First-principles data

Within HSEsol, YNbO₄ (P4̄m2) is found to have a calculated Eg of 3.04 eV. As measured, YNbO4 (C2/c) has a band gap of 4.1 eV (powder, absorption edge and luminescence excitation).

Within PBE+D3(BJ), ordered AlTe₀.₂₅Se₀.₂₅S₀.₅ (P3m1) is found to have a cell parameter a of 3.724 Å, a unit-cell edge length c of 16.14 Å, a ρ of 3.242 g/cm^3, a nearest-neighbor distance averaged over all atoms of 2.439 Å, a minimum first-shell coordination distance d_min of S of 2.365 Å and a longest S–X distance (X = first-shell neighbor) of 2.366 Å.

SnPb₂SeTe₂ (P3̄m1) (+2.4% uniaxial strain along [11-20], other dimensions held) was studied in PBE0, where its calculated lowest direct bandgap equals 1.105 eV.

Within PET-OMat-S (machine-learned potential), ordered In₀.₅Ga₀.₅As (P4̄m2) (on the lattice of InGaSb2) is found to have a bulk modulus K of 15 GPa.